Simulation summary

## PbCs4Se3 (Amm2, no. 38)
PBE results
volume: 46.9 Å³/atom

## RhSi (P-62m, no. 189)
r2SCAN results
volume: 15.3 Å³/atom
observed: RhSi (P21/c): volume 13.04 Å³/atom (diffraction)

## BaBrO4Cl (Cm, no. 8), treated as non-magnetic
r2SCAN results
volume: 17.9 Å³/atom

## LiSrTa2O7H (Ama2, no. 40)
r2SCAN results
volume: 12.0 Å³/atom